Mg2In3GaO8 (R-3m, rhombohedral) / r2SCAN / unit-cell edge length a 6.253 Å / lattice constant c 15.11 Å / ρ_calc 5.753 g/cc / average distance from each atom to its closest neighbor 2.043 Å / shortest bond length from O to its first coordination sphere 1.963 Å / distance from O to its farthest first-shell neighbor 2.178 Å
Pb7Se5Te2 (R-3m, rhombohedral) / r2SCAN0+SOC / volume per atom 30 Å³ per atom
ZrS2 (P6_3mc, hexagonal), under biaxial strain of -4.5% in the (0001) plane / r2SCAN+D3(BJ) / energy difference ΔE with respect to the unstrained lattice 53.54 meV atom⁻¹ / average in-plane stress (σxx + σyy)/2 (tensile > 0) -8.838 GPa
Bi3SbIn4O12 (Pm, monoclinic) / HSE06 / electron band mass 0.63 m₀
InGeTe2 (R-3m, rhombohedral) / MACE-MPA-0 (machine-learned potential) / volume per atom 29 Å³ per atom
SiO2 (P21/c), +0.75% biaxial strain in the (100) plane / PBEsol / volume per atom 15 Å³ per atom [experiment: unstrained SiO2 (P3221): volume 12.55 Å³/atom (diffraction)]
KMgBi (P4/nmm), at 8 GPa / LDA / computed direct band gap 1.148 eV [experiment: KMgBi (P4/nmm) at ambient pressure: band gap 0.02 eV (single crystal, 5.2 K, scanning tunnelling spectroscopy)]
LuGaNb2O8 (Cm, monoclinic) / PBEsol / modulus of rigidity (Hill average) 45.88 GPa / Hill Young's modulus EH 125.6 GPa / highest zone-center phonon frequency of the computed cell 885.3 cm⁻¹ / GaNbO4–LuNbO4 mixing energy (C2/m endmembers as reference) 36.94 meV atom⁻¹ / Poisson's ratio (Hill) 0.368 / longitudinal wave velocity of the polycrystalline aggregate 6.222 km/s
AgGa2AsSe2 (I-4m2, tetragonal) / BEEF-vdW / volume per atom 26 Å³ per atom
rock-salt SnSe (Fm-3m), +2.4% uniaxial strain along [110] / HSE12s / volume per atom 27 Å³ per atom [experiment: unstrained SnSe (Fm-3m): volume 27.27 Å³/atom (diffraction)]
TiVMo2O6 (R3, rhombohedral), +3.6% (0001) biaxial strain, out-of-plane dimension fixed / PBEsol (remark: doubtful: it relaxed to a cell whose proportions differ from the given one's by over 8%) / net magnetization 0.1 Bohr magnetons per atom
SrCO3 (Ama2) / DD-r2SCANH / computed direct band gap 8.820 eV
LiAg3I4 (I-42m, tetragonal), under biaxial strain of +3% in the (001) plane / PBEsol (remark: without LO-TO splitting) / maximum zone-center phonon frequency (no LO-TO splitting) 270 cm⁻¹
ordered In0.5Al0.5Sb (R3m, rhombohedral), uniaxially strained by -0.8% along [11-20] / HSE06 / volume per atom 32 Å³ per atom
BaAg2ZnSn (Imm2, orthorhombic) / r2SCAN / density of states within about 0.2 eV of the Fermi energy 0.325 states/eV per atom / isotropically averaged Drude plasma energy 4.168 eV / direction-averaged ρλ 21.16 10⁻¹⁶ Ω m²
ordered Na0.5K0.5Br (Fm-3m, cubic) / LAK / computed direct band gap 4.746 eV